[r²SCAN+rVV10] silver iron gallium telluride (AgFe2GaTe4) in I-42m: max. phonon frequency = 222 cm-1, zone-center wavenumber νLO of the highest longitudinal mode = 222 cm-1, average phonon wavenumber = 127 cm-1, Debye temperature ΘD based on the mean phonon frequency ⟨ω⟩ = 245 K, largest frequency gap in the phonon band structure = 41 cm-1, zero-point energy (ZPE) = 23.7 meV per atom
[r2SCAN] Nb2CAs MAX phase: max. phonon frequency = 600 cm-1, average phonon wavenumber = 285 cm-1, Debye temperature ΘD based on the mean phonon frequency ⟨ω⟩ = 547 K, largest frequency gap in the phonon band structure = 225 cm-1, zero-point energy (ZPE) = 53.0 meV per atom, cV(298 K) = 0.306 J g⁻¹ K⁻¹ [experimental value: Debye temperature = 520 K (211 MAX phase, calorimetric)]
[r2SCAN] Cu2Sc2O5 in Pna21: max. phonon frequency = 668 cm-1, zone-center wavenumber νLO of the highest longitudinal mode = 668 cm-1, average phonon wavenumber = 343 cm-1, Debye temperature ΘD based on the mean phonon frequency ⟨ω⟩ = 657 K, largest frequency gap in the phonon band structure = 0 cm-1, zero-point energy (ZPE) = 63.7 meV per atom
[r²SCAN+U] magnesium nickel titanium oxide (MgNiTi2O6) in R3: max. phonon frequency = 780 cm-1, zone-center wavenumber νLO of the highest longitudinal mode = 780 cm-1, average phonon wavenumber = 392 cm-1, Debye temperature ΘD based on the mean phonon frequency ⟨ω⟩ = 752 K, largest frequency gap in the phonon band structure = 0 cm-1, zero-point energy (ZPE) = 72.9 meV per atom
[r2SCAN] Ti8ON7 in Fm-3m: max. phonon frequency = 683 cm-1, average phonon wavenumber = 392 cm-1, Debye temperature ΘD based on the mean phonon frequency ⟨ω⟩ = 752 K, largest frequency gap in the phonon band structure = 87 cm-1, zero-point energy (ZPE) = 72.9 meV per atom, cV(298 K) = 0.592 J g⁻¹ K⁻¹
[r²SCAN+rVV10] Mo2TeSe3 in P-6m2: max. phonon frequency = 349 cm-1, average phonon wavenumber = 191 cm-1, Debye temperature ΘD based on the mean phonon frequency ⟨ω⟩ = 367 K, largest frequency gap in the phonon band structure = 10 cm-1, zero-point energy (ZPE) = 35.6 meV per atom, cV(298 K) = 0.248 J g⁻¹ K⁻¹
[r²SCAN+U+rVV10] MnAs2F12 in P-1: max. phonon frequency = 786 cm-1, zone-center wavenumber νLO of the highest longitudinal mode = 786 cm-1, average phonon wavenumber = 342 cm-1, Debye temperature ΘD based on the mean phonon frequency ⟨ω⟩ = 657 K, largest frequency gap in the phonon band structure = 78 cm-1, zero-point energy (ZPE) = 63.7 meV per atom
[r2SCAN] Ca2CuZn2P3 in P63/mmc: max. phonon frequency = 351 cm-1, zone-center wavenumber νLO of the highest longitudinal mode = 336 cm-1, average phonon wavenumber = 198 cm-1, Debye temperature ΘD based on the mean phonon frequency ⟨ω⟩ = 379 K, largest frequency gap in the phonon band structure = 0 cm-1, zero-point energy (ZPE) = 36.7 meV per atom
[r²SCAN+U] copper iron vanadium oxide (CuFeV4O12) in C2: max. phonon frequency = 972 cm-1, zone-center wavenumber νLO of the highest longitudinal mode = 955 cm-1, average phonon wavenumber = 385 cm-1, Debye temperature ΘD based on the mean phonon frequency ⟨ω⟩ = 738 K, largest frequency gap in the phonon band structure = 77 cm-1, zero-point energy (ZPE) = 71.6 meV per atom
[r²SCAN+rVV10] bismuth scandium sulfide (BiScS3) in P2_1/m: max. phonon frequency = 380 cm-1, zone-center wavenumber νLO of the highest longitudinal mode = 380 cm-1, average phonon wavenumber = 189 cm-1, Debye temperature ΘD based on the mean phonon frequency ⟨ω⟩ = 363 K, largest frequency gap in the phonon band structure = 0 cm-1, zero-point energy (ZPE) = 35.2 meV per atom
[r²SCAN+rVV10] 2H-NbSe2: max. phonon frequency = 300 cm-1, average phonon wavenumber = 176 cm-1, Debye temperature ΘD based on the mean phonon frequency ⟨ω⟩ = 338 K, largest frequency gap in the phonon band structure = 0 cm-1, zero-point energy (ZPE) = 32.7 meV per atom, cV(298 K) = 0.279 J g⁻¹ K⁻¹ [experimental value: Debye temperature = 224 K (layered hexagonal, single crystal, calorimetric, specific heat)]
[r²SCAN+rVV10] P2Se in P2_1/m: max. phonon frequency = 461 cm-1, average phonon wavenumber = 236 cm-1, Debye temperature ΘD based on the mean phonon frequency ⟨ω⟩ = 453 K, largest frequency gap in the phonon band structure = 13 cm-1, zero-point energy (ZPE) = 43.9 meV per atom, cV(298 K) = 0.466 J g⁻¹ K⁻¹
[r2SCAN] silver copper indium sulfide (Ag2CuInS4) in I-4: max. phonon frequency = 312 cm-1, average phonon wavenumber = 174 cm-1, Debye temperature ΘD based on the mean phonon frequency ⟨ω⟩ = 334 K, largest frequency gap in the phonon band structure = 66 cm-1, zero-point energy (ZPE) = 32.3 meV per atom, cV(298 K) = 0.354 J g⁻¹ K⁻¹
[r2SCAN] gadolinium gold oxide (Gd3AuO6) in P-1: max. phonon frequency = 658 cm-1, zone-center wavenumber νLO of the highest longitudinal mode = 657 cm-1, average phonon wavenumber = 302 cm-1, Debye temperature ΘD based on the mean phonon frequency ⟨ω⟩ = 580 K, largest frequency gap in the phonon band structure = 0 cm-1, zero-point energy (ZPE) = 56.2 meV per atom
[r2SCAN] Zr5Sn3B in P63/mcm: max. phonon frequency = 514 cm-1, average phonon wavenumber = 187 cm-1, Debye temperature ΘD based on the mean phonon frequency ⟨ω⟩ = 359 K, largest frequency gap in the phonon band structure = 188 cm-1, zero-point energy (ZPE) = 34.8 meV per atom, cV(298 K) = 0.251 J g⁻¹ K⁻¹
[r2SCAN] iron carbide (Fe2C) in Pnnm: max. phonon frequency = 725 cm-1, average phonon wavenumber = 340 cm-1, Debye temperature ΘD based on the mean phonon frequency ⟨ω⟩ = 652 K, largest frequency gap in the phonon band structure = 114 cm-1, zero-point energy (ZPE) = 63.2 meV per atom, cV(298 K) = 0.473 J g⁻¹ K⁻¹
[r2SCAN] monoclinic MoSm2O6: max. phonon frequency = 877 cm-1, zone-center wavenumber νLO of the highest longitudinal mode = 876 cm-1, average phonon wavenumber = 349 cm-1, Debye temperature ΘD based on the mean phonon frequency ⟨ω⟩ = 670 K, largest frequency gap in the phonon band structure = 91 cm-1, zero-point energy (ZPE) = 65.0 meV per atom
[r2SCAN] KYP2O7 in P21/c: max. phonon frequency = 1231 cm-1, zone-center wavenumber νLO of the highest longitudinal mode = 1231 cm-1, average phonon wavenumber = 462 cm-1, Debye temperature ΘD based on the mean phonon frequency ⟨ω⟩ = 887 K, largest frequency gap in the phonon band structure = 152 cm-1, zero-point energy (ZPE) = 86.0 meV per atom
[r²SCAN+U] MnSrO2I in Cmcm: max. phonon frequency = 679 cm-1, zone-center wavenumber νLO of the highest longitudinal mode = 670 cm-1, average phonon wavenumber = 264 cm-1, Debye temperature ΘD based on the mean phonon frequency ⟨ω⟩ = 506 K, largest frequency gap in the phonon band structure = 72 cm-1, zero-point energy (ZPE) = 49.1 meV per atom
[r2SCAN] MoRu3 in P63/mmc: max. phonon frequency = 262 cm-1, average phonon wavenumber = 179 cm-1, Debye temperature ΘD based on the mean phonon frequency ⟨ω⟩ = 344 K, largest frequency gap in the phonon band structure = 0 cm-1, zero-point energy (ZPE) = 33.3 meV per atom, cV(298 K) = 0.234 J g⁻¹ K⁻¹
[r²SCAN+U] BaNi(PO4)2 in P-3: max. phonon frequency = 1091 cm-1, average phonon wavenumber = 479 cm-1, Debye temperature ΘD based on the mean phonon frequency ⟨ω⟩ = 920 K, largest frequency gap in the phonon band structure = 281 cm-1, zero-point energy (ZPE) = 89.2 meV per atom, cV(298 K) = 0.510 J g⁻¹ K⁻¹
[r2SCAN] titanium antimonide (Ti3Sb) in Pm-3n: max. phonon frequency = 275 cm-1, average phonon wavenumber = 183 cm-1, Debye temperature ΘD based on the mean phonon frequency ⟨ω⟩ = 351 K, largest frequency gap in the phonon band structure = 13 cm-1, zero-point energy (ZPE) = 34.0 meV per atom, cV(298 K) = 0.351 J g⁻¹ K⁻¹ [experimental value: Debye temperature = 251 K (polycrystal, calorimetric, T³ term of the low-temperature heat capacity)]
[r²SCAN+rVV10] HoBi in Fm-3m: max. phonon frequency = 137 cm-1, average phonon wavenumber = 92 cm-1, Debye temperature ΘD based on the mean phonon frequency ⟨ω⟩ = 176 K, largest frequency gap in the phonon band structure = 0 cm-1, zero-point energy (ZPE) = 17.0 meV per atom, cV(298 K) = 0.131 J g⁻¹ K⁻¹
[r2SCAN] zinc gallium aluminum selenide (ZnGaAlSe4) in I-4: max. phonon frequency = 386 cm-1, zone-center wavenumber νLO of the highest longitudinal mode = 386 cm-1, average phonon wavenumber = 178 cm-1, Debye temperature ΘD based on the mean phonon frequency ⟨ω⟩ = 341 K, largest frequency gap in the phonon band structure = 86 cm-1, zero-point energy (ZPE) = 33.1 meV per atom